First-principles data

formula & symmetry & case & observed & functional & remark & result \\
\hline
rhombohedral Bi$_{2}$InSbS$_{6}$ & R3m & - & - & PBE+D3(BJ) & - & formation energy per atom -0.49 eV atom⁻¹ \\
orthorhombic ruthenium vanadium oxide RuVO$_{4}$ & Cmmm & keeping the RuNbO$_{4}$ lattice & - & DFT-PBEsol & doubtful: the run may have ended in a false, metastable or unconverged electronic or spin state & magnetization M 0.00 μB/atom \\
rock salt BaS & Fm-3m & - & volume 32.58 Å³/atom (diffraction) & r2SCAN+D3(BJ) & - & mean atomic volume 32.9 Å³ per atom \\
Zn6PAs3 & R-3m & - & - & DFT-r2SCAN & - & mean atomic volume 19.5 Å³ per atom \\
orthorhombic tantalum oxide Ta$_{2}$O$_{5}$ & Pbam & - & - & DFT-PBEsol & - & conduction-band effective mass 0.69 m₀ \\
orthorhombic PbCd$_{2}$SeTe$_{2}$ & Imm2 & pressure: 4 GPa & - & DFT-PBEsol & - & mean atomic volume 32.8 Å³ per atom \\
CsCl-type LiHg & Pm-3m & - & - & PBE+D3 & - & C44 28.14 GPa; VRH Poisson's ratio 0.264; polycrystalline longitudinal sound velocity 2.445 km s⁻¹; shear sound speed (polycrystalline) 1.384 km s⁻¹; Θ$_{D}$ (elastic) 176.9 K \\
CoNi3GeSi3 & Pm & -2.4% biaxial strain in the (001) plane & - & DFT (LDA) & - & a-axis length 5.052 angstrom; unit-cell edge length b 3.147 angstrom; unit-cell edge length c 5.790 angstrom; density 7.070 g cm⁻³; mean NN distance 2.239 angstrom; minimum first-shell coordination distance d$_{min}$ of Si 2.216 angstrom \\
trigonal yttrium scandium indium nitride YScInN$_{3}$ & P3m1 & - & - & DFT-PBEsol & - & conduction-band effective mass 0.46 m₀ \\
rhombohedral Ti-Rh-Al compound TiRhAl$_{2}$ & R-3m & - & - & SCAN & doubtful: it includes the strain energy of another functional's geometry & formation energy per atom -0.51 eV atom⁻¹ \\
monoclinic ordered TiSi$_{0.75}$Ge$_{0.25}$ & P2/m & -1.5% axial strain in the [100] direction & - & DFT-PBE & - & maximum first-shell bond length around silicon 3.009 angstrom; mean ε$_{trans}$ 0.394 % \\
Al5P4As & I-4 & - & - & DFT-r2SCAN & doubtful & conduction-band effective mass 0.32 m₀ \\
trigonal Pt-Ni-Al compound PtNiAl$_{3}$ & P3m1 & +1.6% [1-100] uniaxial strain, lateral dimensions fixed & - & DFT-PBE & - & mean NN distance 2.495 angstrom; minimum first-shell coordination distance d$_{min}$ of Al 2.467 angstrom; maximum first-shell bond length around aluminum 3.118 angstrom \\
Al$_{8}$Cu$_{2}$PtRu & C2 & under biaxial strain of +1% in the (001) plane, other dimensions fixed & - & DFT-PBE & - & density of states within about 0.4 eV of the Fermi energy 0.461 states/eV per atom; E$_{strained}$ − E$_{unstrained}$ 2.341 meV atom⁻¹; half-trace of the in-plane stress tensor (compression negative) 2.404 GPa \\
wurtzite ZnSe & P6$_{3}$mc & +0.8% axial strain in the [0001] direction & unstrained ZnSe (P63mc): volume 22.39 Å³/atom (diffraction) & DFT (LDA) & - & mean atomic volume 21.7 Å³ per atom \\
HfTi5C3N3 & Pm & - & - & DFT-PBE & - & minimum first-shell coordination distance d$_{min}$ of N 2.121 angstrom; maximum first-shell bond length around nitrogen 2.233 angstrom \\
monoclinic niobium chromium selenide Nb$_{2}$CrSe$_{4}$ & C2/m & +2% [100] uniaxial strain, lateral dimensions fixed & - & GFN1-xTB (tight binding) & - & density of states within about 0.2 eV of the Fermi energy 1.776 states/eV per atom; E$_{strained}$ − E$_{unstrained}$ 3.351 meV atom⁻¹; axial stress under uniaxial loading (tensile positive) 2.780 GPa \\
trigonal Fe-Co-Ni compound FeCo$_{4}$Ni & P3m1 & biaxially strained by -0.5% in the (0001) plane & - & DFT-PBEsol & - & mean atomic volume 10.5 Å³ per atom \\
Al3As2Sb & Cm & +2% biaxial strain in the (001) plane & - & HSE06@PBE & - & theoretical smallest valence-to-conduction band gap at the same k-point 1.820 eV \\
trigonal vanadium molybdenum nitride VMoN$_{2}$ & P-3m1 & biaxially strained by -3% in the (0001) plane & - & CHGNet 0.3.0 (machine-learned potential) & - & E$_{strained}$ − E$_{unstrained}$ 21.07 meV atom⁻¹; half-trace of the in-plane stress tensor (compression negative) -12.99 GPa \\
Cs2Pb2Cl3Br3 & P-4m2 & - & - & DFT-PBEsol & without LO-TO splitting & maximum zone-center phonon frequency (no LO-TO splitting) 213 cm⁻¹ \\
cubic Al-Ni compound Al$_{3}$Ni & Pm-3m & - & Al3Ni (orthorhombic, Pnma): formation enthalpy -150.6 kJ/mol (298 K) & SevenNet-0 (machine-learned potential) & - & formation energy per atom -0.21 eV atom⁻¹ \\
orthorhombic Sr-Co-Sn compound SrCoSn & Pnma & - & - & DFT-PBE & - & formation energy per atom -0.17 eV atom⁻¹ \\
CdZn3S2Se2 & P3m1 & -2.4% biaxial strain in the (0001) plane & - & DFT-PBE & - & hole effective mass (harmonic mean over directions) 0.325 m₀; E$_{strained}$ − E$_{unstrained}$ 10.06 meV atom⁻¹; half-trace of the in-plane stress tensor (compression negative) -2.846 GPa \\
orthorhombic niobium vanadium oxide NbVO$_{4}$ & Pmn2$_{1}$ & +0.75% axial strain in the [010] direction & - & DFT-PBE & - & density of states within about 0.4 eV of the Fermi energy 0.435 states/eV per atom; near-E$_{F}$ spin polarization 69.06 %; highest spin moment of any atom 1.665 Bohr magnetons \\
alpha-Cs$_{3}$Sb$_{2}$Cl$_{9}$ & P321 & pressure: 6 GPa & Cs3Sb2Cl9 (P321) at ambient pressure: optical gap 2.86 eV (single crystal, 295 K, UV-vis absorption edge) & HSE06@PBE & - & theoretical band gap 2.40 eV \\
cubic Ti-Fe-Sn compound Ti$_{6}$Fe$_{16}$Sn$_{7}$ & Fm-3m & - & - & DFT-PBE & - & magnetization M 0.87 μB/atom \\
CdZnGa4O8 & F-43m & - & - & vdW-DF-cx & - & conduction-band effective mass 0.21 m₀ \\
hexagonal ordered Fe$_{2}$Si$_{0.25}$Ge$_{0.75}$ & P-6m2 & pressure: 2.5 GPa & - & DFT-PBEsol & - & magnetization M 1.10 μB/atom \\
hexagonal zinc sulfide ZnS & P6$_{3}$/mmc & - & ZnS (F-43m): highest zone-centre phonon 277.5 cm⁻¹ (16 K, Raman scattering) & CHGNet 0.3.0 (machine-learned potential) & without LO-TO splitting & maximum zone-center phonon frequency (no LO-TO splitting) 242 cm⁻¹ \\
CdSnO2 & P4/nmm & at 2 GPa & - & rev-vdW-DF2 & - & conduction-band effective mass 0.59 m₀ \\
tetragonal Mg-Co-Ag compound Mg$_{2}$CoAg & P4/mmm & - & - & DFT-r2SCAN & - & theoretical band gap 0.00 eV \\